{"formula": "InAl3B4As8", "sg": "Cm", "xc": "LDA", "density of states within about 0.4 eV of the Fermi level [states/eV per atom]": 0.094}
{"formula": "nickel tin oxide Ni2SnO4", "sg": "Fd-3m", "xc": "r2SCAN", "mean electron mass [m_e]": 0.33}
{"formula": "silver rhodium chloride Ag2RhCl6", "sg": "R-3", "case": "point defect V(Rh)⁰, 36-atom supercell, referenced to the pure elements", "xc": "rMS-RPBEl", "remark": "doubtful: it includes the strain energy of another functional's geometry", "defect formation energy [eV]": 2.22}
{"formula": "Si2CSn(100) surface", "sg": "Fmm2", "case": "12.8 Å thick film", "xc": "vdW-DF2", "ionization energy [eV]": 5.04}
{"formula": "LaGa3", "sg": "C2/m", "case": "Sn substituting for Ga (site 3 of 3), 1 in 24", "xc": "SevenNet-l3i5 (machine-learned potential)", "substitution energy [eV]": 0.48}
{"formula": "PbIn4Ge3Te4", "sg": "Pm", "xc": "rVV10", "energy of formation [eV/atom]": -0.13}
{"formula": "LiNbO2", "sg": "P63/mmc", "case": "Cu substituting for Nb, 1 in 8", "xc": "PBEsol", "substitution energy [eV]": 5.07}
{"formula": "Sr-Mg-La compound Sr3Mg4La", "sg": "P4/mmm", "case": "point defect Na(Sr) (8-fold site), 1/12 substitution", "xc": "r2SCAN-L", "density of states within about 0.4 eV of the Fermi level [states/eV per atom]": 0.952}
{"formula": "Mg-Ag-Cu compound Mg4Ag2Cu", "sg": "R-3m", "case": "point defect V(Mg)⁰ (13-fold site), 28-atom supercell, referenced to the pure elements", "xc": "PET-OMAD-S (machine-learned potential)", "defect formation energy [eV]": 1.16}
{"formula": "Pt-Ni compound PtNi5", "sg": "P4/mmm", "xc": "r2SCAN", "volume [Å³/atom]": 11.5}
{"formula": "Ca-Ag-Zn compound Ca2Ag6Zn", "sg": "P-3m1", "case": "(10-10)-oriented surface, 10.1 Å thick film", "xc": "r2SCAN", "mean distance to the nearest neighbour [Å]": 2.741, "distance between the film's outermost nuclei [Å]": 8.507, "shortest distance between two atoms [Å]": 2.574}
{"formula": "zirconium palladium platinum germanide Zr2PdPtGe2", "sg": "Pmc21", "xc": "WC", "remark": "doubtful: it includes the strain energy of another functional's geometry", "energy of mixing from ZrPtGe and ZrPdGe in the Pnma structure [meV/atom]": -5.277}
{"formula": "In2ZnPdIr2Ti3", "sg": "Amm2", "xc": "WC", "calculated band gap [eV]": 0.00}
{"formula": "barium strontium titanium oxide BaSr2Ti3O9", "sg": "P4/mmm", "case": "point defect N(O) (site 4 of 4), 11.1% N-doped", "xc": "r2SCAN", "net spin moment of the cell [μB]": 1}
{"formula": "copper niobium oxide Cu6NbO8", "sg": "Fm-3m", "case": "point defect V(O)⁰, 30-atom supercell, referenced to the pure elements", "xc": "HSE06", "remark": "doubtful: it includes the strain energy of another functional's geometry", "defect formation energy [eV]": -0.15}
{"formula": "Ti-Au compound TiAu9", "sg": "C2/m", "case": "point defect Pd(Au) (site 2 of 5), 1/27 substitution", "xc": "GAM", "remark": "doubtful: it includes the strain energy of another functional's geometry", "substitution energy [eV]": -0.45}
{"formula": "WMo2Co2", "sg": "I4mm", "case": "(110) surface, 10.9 Å film", "xc": "N12", "net moment [μB/atom]": 0.21}
{"formula": "Al3Ga3S6TeSe2", "sg": "Cm", "xc": "WC", "remark": "doubtful: it includes the strain energy of another functional's geometry", "energy of mixing from AlGaS2Se and AlGaS2Te in the Cm structure [meV/atom]": 1.861}
{"formula": "Ba-Pd-Ag-Ga compound BaPdAg2Ga4", "sg": "R-3m", "case": "(10-10)-oriented surface, 6.3 Å thick film", "xc": "PBEsol", "work function [eV]": 3.76}
{"formula": "XA-type GaCoMn2(110) surface", "case": "8.0 Å thick film", "xc": "HSE06", "calculated band gap [eV]": 0.00, "lab value": "bulk GaCoMn2 (F-43m): band gap = 0 eV (metallic, no gap)"}
{"formula": "Hf2Zr7TiZn10", "sg": "I4mm", "xc": "HSE06", "calculated band gap [eV]": 0.00}
{"formula": "Mg3Sc12Zr", "sg": "P4/mmm", "case": "Cd substituting for Sc (site 2 of 5), 1 in 24", "xc": "N12", "remark": "doubtful: it includes the strain energy of another functional's geometry", "substitution energy [eV]": 0.06}
{"formula": "Bi3LiO4At2(110) surface", "sg": "Amm2", "case": "7.9 Å thick film", "xc": "r2SCAN+D3(BJ)", "electron affinity [eV]": 3.12}
{"formula": "gallium vanadium oxide GaVO4", "sg": "Cmcm", "xc": "r2SCAN", "lattice constant a [Å]": 5.576, "lattice constant b [Å]": 8.193, "lattice constant c [Å]": 6.017}
{"formula": "Sr-Pt-Ag compound Sr4PtAg", "sg": "P4/mmm", "case": "point defect Cd(Ag), 1/4 substitution", "xc": "r2SCAN", "substitution energy [eV]": 0.17}
{"formula": "SnCs2BrI3(100) surface", "sg": "Immm", "case": "5.8 Å thick film", "xc": "AM05", "electron affinity [eV]": 2.77}
{"formula": "Ni-Ag-Al compound NiAg2Al3", "sg": "P-6m2", "case": "point defect V(Al)⁰ (3-fold site), 24-atom supercell", "xc": "r2SCAN", "density of states within about 0.4 eV of the Fermi level [states/eV per atom]": 0.332}
{"formula": "Cd4HgSTe4", "sg": "R3m", "case": "(11-20) surface, 4.5 Å film", "xc": "HISS", "ionization energy [eV]": 6.10}
{"formula": "hafnium titanium nickel silicide HfTiNiSi2", "sg": "I-4m2", "xc": "r2SCAN+rVV10", "calculated band gap [eV]": 0.00}
{"formula": "Sr-Zn-Bi compound Sr8ZnBi5", "sg": "I-4", "case": "point defect Bi(i)⁰, 28-atom supercell, referenced to the pure elements", "xc": "r2SCAN+SOC", "remark": "doubtful: it includes the strain energy of another functional's geometry", "defect formation energy [eV]": -2.04}
{"formula": "Ba-Cu-Au-Zn compound Ba4CuAu2Zn", "sg": "Cm", "xc": "r2SCAN", "density of states within about 0.4 eV of the Fermi level [states/eV per atom]": 0.754, "energy of mixing from Ba4Au3Zn and Ba4Cu3Zn in the Pmm2 structure [meV/atom]": 1.432}
{"formula": "Mg-La-Y compound Mg5La2Y", "sg": "I4/mmm", "case": "(110)-oriented surface, 5.2 Å thick film", "xc": "PBEsol", "work function [eV]": 3.42}